DFT results

| Crystal | Symmetry | Method | Remark | Result | expt. |
|---|---|---|---|---|---|
| cesium holmium fluoride CsHoF4 | C2/m, No. 12 | r²SCAN+rVV10 | 4f levels left out | theoretical minimum direct band gap 6.87 eV | - |
| LuBi3O4Se2 | Amm2 | HSE06+D3 | - | theoretical minimum direct band gap 2.63 eV; crystallographic density Dx 9.90 g/cm³; energy relative to competing phases 53 meV/atom | - |
| LiYS2 | R-3m | DFT (r2SCAN) | - | theoretical minimum direct band gap 3.40 eV | - |
| thallium strontium indium chloride TlSr2InCl6 | Amm2, No. 38 | r²SCAN+rVV10 | - | theoretical minimum direct band gap 3.68 eV | - |
| cesium lutetium aluminum oxide Cs2LuAlO4 | P2_1, No. 4 | hybrid DFT (HSE06) | - | theoretical minimum direct band gap 5.12 eV | - |
| rubidium indium bromide Rb2InBr5 | I4mm, No. 107 | HSEsol | - | theoretical minimum direct band gap 3.83 eV; crystallographic density Dx 3.70 g/cm³; energy relative to competing phases 31 meV/atom | - |
| chalcopyrite GaLiSe2 | - | hybrid DFT (HSE06) | - | theoretical minimum direct band gap 3.06 eV | band gap 3.3 eV (powder, diffuse reflectance) |
| ClCoI | Cc, No. 9 | DFT (r2SCAN) | - | theoretical minimum direct band gap 1.78 eV | - |
| sodium cobalt oxide Na2CoO3 | C2/m, No. 12 | hybrid DFT (HSE06) | - | theoretical minimum direct band gap 2.79 eV; crystallographic density Dx 4.23 g/cm³ | - |
| cesium gold sulfide CsAuS2 | P4/mbm, No. 127 | hybrid DFT (HSE06) | - | theoretical minimum direct band gap 2.53 eV; crystallographic density Dx 5.45 g/cm³; energy relative to competing phases 56 meV/atom | - |
| Ba2CoO6Si | P2_1, No. 4 | r²SCAN+U | - | theoretical minimum direct band gap 1.59 eV | - |
| Ba2LaTaO6 | Cmc21 | hybrid DFT (HSE06) | - | theoretical minimum direct band gap 4.67 eV | - |